Simulation summary

## Cd₃ZnS₄ (R3̄m, no. 166), under 12 GPa pressure
r²SCAN results
average volume per atom: 17.3 A^3/atom

## HfZrO₄ (HZO) (P4̄m2, no. 115)
GW (G0W0 from PBE) results
theoretical smallest valence-to-conduction band gap at the same k-point: 5.985 eV

## orthorhombic I (Cmce)
evGW0@r2SCAN results
theoretical band gap: 2.55 eV
expt.: band gap 1.3 eV

## Ta₆PdAu (P4/mmm, no. 123)
EAM (force field) results
compression modulus: 181 GPa

## TiSe₅ (Cmcm, no. 63), (010)-plane biaxial strain: +2.4%
rev-vdW-DF2 results
E_strain: 10.50 meV/atom
average in-plane normal stress (+ tensile, − compressive): 2.850 GPa

## ScTlTe2O8 (P-3m1)
DD-RSH-CAM results
theoretical band gap: 6.02 eV

## HfTiAu₂ (C2/m, no. 12), uniaxial [100] strain of +3.6%, laterally clamped
r²SCAN results
net magnetic moment μ: 0.42 μ_B/atom

## UCu2Si2 (P4/nmm)
PBEsol results
DOS near EF (about ±0.2 eV): 1.527 states/eV per atom
spin polarization near the Fermi level: 79.04 %
maximum site-projected spin moment: 1.963 μ_B
expt.: UCu2Si2 (I4/mmm): ordered moment 2 μB (for U, neutron powder diffraction)

## rock-salt zinc oxide (Fm3̄m, no. 225), -1% axial strain in the [111] direction
TASK results
remark: doubtful
reciprocal of the direction-averaged inverse hole effective mass: 0.794 m_0
expt.: unstrained ZnO (P63mc): hole mass 0.59 m_e (overall value)

## InAlSb₂ (Cm, no. 8)
PBEsol results
mass density: 6.441 g/cc
avg. NN distance rNN: 2.840 Å
unit-cell edge length a: 6.411 Å
cell parameter along the b axis: 5.596 Å
lattice parameter c: 6.319 Å
conventional-cell β: 118.8 deg

## Hf₅TaC₆ (C2/m, no. 12)
r²SCAN results
unit-cell edge length a: 5.634 Å
cell parameter along the b axis: 9.761 Å
lattice parameter c: 5.635 Å
mass density: 13.02 g/cc
avg. NN distance rNN: 2.280 Å
conventional-cell β: 109.5 deg

## AgIn₆Sb (P4/mmm, no. 123)
HSE06 results
ΔEf: 0.05 eV per atom

## Tl₄SiGeS₁₀ (P1, no. 1)
r²SCAN results
remark: doubtful
reciprocal of the direction-averaged inverse hole effective mass: 1.028 m_0

## K₂Na₂CuPdS₄ (Cm, no. 8)
PBEsol results
average volume per atom: 21.7 A^3/atom

## Mg₇S₃Te₄ (R3m, no. 160)
HSE06 results
theoretical smallest valence-to-conduction band gap at the same k-point: 2.319 eV

## Pb2CdSn3S6 (C2/m), -3% uniaxial strain along [100], other dimensions held
PET-OMAD-S (machine-learned potential) results
E_strain: 8.814 meV/atom
σ_uniaxial (tensile > 0): -4.209 GPa